argyrodite-type Ag7TaS6 (Pc): theory against experiment

Volume
- calculated, r²SCAN: 21.39 Å³/atom
- calculated, r²SCANh: 21.47 Å³/atom
- measured: 20.77 Å³/atom (diffraction)